Calculated properties

InGa2BAs4 (space group P3m1, #156) | GFN1-xTB (tight binding) | wavenumber of the lowest-lying optical phonon at the Brillouin zone centre (negative if imaginary): 25.51 cm⁻¹
HfGe3O8 (space group Immm), on the lattice of HfTi3O8 | DFT (PBE) | mean distance to the closest neighbouring atom: 1.951 Å | average distance from the Ge site to its 6 nearest neighbors: 1.978 Å
ordered HfS1.5Se0.5 (space group P3m1, #156) | PBE+D3(BJ) | elastic stiffness coefficient c33: 44.29 GPa | elastic stiffness coefficient c44: 12.57 GPa
BaCu2O2 (space group I4_1/amd, #141), -3% biaxial strain in the (100) plane | DFT (r2SCAN) | atomic volume: 16.0 Å³/atom; vs experiment: unstrained BaCu2O2 (I41/amd): volume = 16.48 Å³/atom (diffraction)
ordered Na0.5K0.5Cl (space group R-3m, #166), on the lattice of NaAgCl2 | DFT (PBE) | static dielectric constant: 4.4
ordered TlCuCl1.5Br1.5 (space group Cm, #8) | PET-OMat-S (machine-learned potential) (remark: without LO-TO splitting) | highest optical phonon frequency at Γ: 280 cm⁻¹
W2Se3Te (space group P3m1) | rev-vdW-DF2 | atomic volume: 21.7 Å³/atom
NaTaN2 (space group R-3m, #166) | DFT (r2SCAN) | calculated density: 6.866 g/cm³ | mean distance to the closest neighbouring atom: 2.127 Å | lattice parameter a: 3.160 Å | lattice parameter c: 19.46 Å | average distance from the Na site to its 2 nearest neighbors: 2.193 Å; vs experiment: a = 3.139, c = 16.925 Å
FeNiB (space group Fmmm, #69) | MACE-MPA-0 (machine-learned potential) | atomic volume: 8.9 Å³/atom
Ba2ZnAsBi (space group Ima2, #46) | MACE-MPA-0 (machine-learned potential) | compression modulus: 32 GPa
half-Heusler MgAuSn | DFT (PBE) | average DOS within approximately ±0.2 eV of the Fermi level: 0.349 states/eV per atom | average Fermi velocity: 9.867 10⁵ m/s | GH: 26.84 GPa | E_VRH: 71.08 GPa | elastic stiffness coefficient c11: 96.35 GPa | elastic stiffness coefficient c12: 52.88 GPa
Hf2ZrMoO8 (space group Amm2, #38) | DFT (PBE) | calculated density: 8.457 g/cm³ | mean distance to the closest neighbouring atom: 2.087 Å | lattice parameter a: 3.576 Å | b-axis length: 7.177 Å | lattice parameter c: 10.28 Å | average distance from the Mo site to its 4 nearest neighbors: 2.074 Å
CsTlBr2 (space group P-3m1) | PBE0@PBE | theoretical band gap: 4.77 eV
NbAs (space group I4_1md, #109), -1% biaxial strain in the (110) plane | SCAN | atomic volume: 17.2 Å³/atom; vs experiment: unstrained NbAs (I41md): volume = 17.39 Å³/atom (diffraction)
Mg2SSe (space group P3m1) | MS2 | harmonic mean of the directional hole effective masses: 0.854 m_e
CuAu-type In0.5Ga0.5As, +3% uniaxial strain along [110] | PBE+D3(BJ) | atomic volume: 26.3 Å³/atom
ordered InSb0.25As0.75 (space group P-43m, #215) | DFT (PBEsol) | compression modulus: 52 GPa
NiMnSb (space group I-4m2, #119) | SevenNet-0 (machine-learned potential) (remark: not the ground state) | atomic volume: 17.3 Å³/atom; vs experiment: NiMnSb (F-43m): volume = 17.23 Å³/atom (diffraction)
BaGe (space group Cmcm, #63) | DFT (PBE) | atomic volume: 33.8 Å³/atom; vs experiment: volume = 32.45 Å³/atom (diffraction)
RuIrGeSi (space group P4mm) | optB88-vdW (remark: without LO-TO splitting) | highest optical phonon frequency at Γ: 365 cm⁻¹
TaSbS5 (space group I4mm) | DFT (PBE) | average DOS within approximately ±0.2 eV of the Fermi level: 0.457 states/eV per atom
Na4IrO4 (space group I4/m, #87), -3.6% uniaxial strain along [110] | hybrid DFT (HSE06) | maximum atom-resolved spin moment: 1.738 Bohr magnetons
KTiO3 (space group P4mm, #99) | PW91 | average DOS within approximately ±0.2 eV of the Fermi level: 0.541 states/eV per atom
Y2O3 (space group R-3, #148), at 2 GPa | DFT (PBEsol) | calculated density: 5.032 g/cm³ | mean distance to the closest neighbouring atom: 2.206 Å | shortest Y–X distance (X any atom): 2.194 Å; vs experiment: Y2O3 (Ia-3) at ambient pressure: density = 5.033 g/cm³ (theoretical (fully dense) density)